How well do first-principles methods describe GdNi9In2 (P4/mbm)?

Lattice constant c
- calculated, PBE+U: 4.846 Å
- expt.: 4.834 Å

Lattice constant a
- calculated, PBE+U: 8.233 Å
- expt.: 8.232 Å (YNi9In2 type)